First-principles data

According to r²SCAN, PbPdSe (Pca2_1, No. 29) has a density of states within about 0.4 eV of the Fermi level of 0.302 states/eV per atom. At the HSE03 level, CoN (F-43m) shows a density of states within about 0.4 eV of the Fermi level of 0.663 states/eV per atom. At the r²SCAN level, CrB-type YGe (Cmcm) shows a volume of 22.7 Å³ per atom. At the MVS level, Bi2Ru3Ti2 (R3m, No. 160) shows a mean electron effective mass of 0.72 electron masses. At the PET-OMat-S (machine-learned potential) level, B6Co2HfTi (Amm2, No. 38) (1/1 SL) shows a volume of 8.7 Å³ per atom. According to AM05, GaIrV6 (Pm-3, No. 200) (1/1 SL) (remark: doubtful: it includes the strain energy of another functional's geometry) has a formation energy of -0.38 eV per atom. According to MN15-L, ordered Al0.5Ga0.5Te (P4/mmm, No. 123) (3/3 SL) has a density of states within about 0.4 eV of the Fermi level of 0.413 states/eV per atom. At the r²SCAN level, IrCo4 (I4/m) (remark: doubtful: it includes the strain energy of another functional's geometry) shows a formation energy of 0.04 eV per atom. According to HSE06, Ag2CuIn4Ni (P-6m2, No. 187) (1/1 SL) (remark: doubtful: the k-mesh, or the interpolation on it, may be too coarse) has a density of states within about 0.4 eV of the Fermi level of 0.312 states/eV per atom. At the r²SCAN level, GeO2Pt2Sn (Pc, No. 7) (2/2 SL) shows a volume of 15.1 Å³ per atom. According to EAM (force field), NiTi2 (I4/mmm, No. 139) has a volume of 15.4 Å³ per atom. Experimentally, NiTi2 (Fd-3m) has a volume of 15.11 Å³/atom (diffraction). At the PBEsol+DMFT level, CrMnP2 (Pmn2_1, No. 31) shows a largest lasting moment of a d shell in the paramagnet of 0.724 μB, a largest instantaneous moment of a d shell of 2.007 μB and a mass enhancement of the quasiparticles of 1.670. At the r²SCAN level, Sc4Mn2Fe2Si3Ge (Pm) (4 + 4 superlattice) shows a formation energy of -0.63 eV per atom. At the r²SCAN level, GaMgPt (P6_3/mmc, No. 194) shows a volume of 16.2 Å³ per atom. According to PBEsol, AlGaNi2Pd2Pt2 (Pmmm, No. 47) (1/1 SL) has a density of states within about 0.4 eV of the Fermi level of 0.873 states/eV per atom, a spin polarisation near the Fermi level of -18.34 % and a largest spin moment on one atom of 0.336 μB. At the WC level, NiPdPtTa (P4/nmm, No. 129) (1/1 SL) shows a density of states within about 0.4 eV of the Fermi level of 0.480 states/eV per atom. At the EV93 level, AlAs (aluminium arsenide) (P4_2/mnm, No. 136) shows a calculated band gap of 1.76 eV. Measurements on AlAs (F-43m) find a band gap of 2.16 eV. According to SCAN, As2Nb2SiSn (P-4m2, No. 115) (1/1 SL) has a density of states within about 0.4 eV of the Fermi level of 0.260 states/eV per atom. At the SevenNet-l3i5 (machine-learned potential) level, Ga2SbY (P4/mmm, No. 123) shows a volume of 22.8 Å³ per atom. At the BEEF-vdW level, CdTiO3 (cadmium metatitanate) (R3c, No. 161) shows a formation energy of -2.29 eV per atom. When CdTiO3 (hexagonal, R-3) is measured, the formation enthalpy is -1186.6 kJ/mol, or -2.4597 eV/atom (298 K). At the r²SCAN level, Mn4BC (P4/mcc) (1 + 1 superlattice) (remark: doubtful: it includes the strain energy of another functional's geometry) shows a formation energy of 0.16 eV per atom. At the optB88-vdW level, Fe2CoPt (P-6m2) shows a volume of 12.9 Å³ per atom. At the HSE06 level, HfZrN2 (P63/mmc) shows a density of states within about 0.4 eV of the Fermi level of 0.070 states/eV per atom. According to WC, Heusler Co2MnSn (remark: doubtful: it includes the strain energy of another functional's geometry) has a formation energy of -0.11 eV per atom. Experimentally, it has a formation enthalpy of -62.41 kJ/mol, or -0.1617 eV/atom (powder, 298 K, high-temperature direct synthesis calorimetry).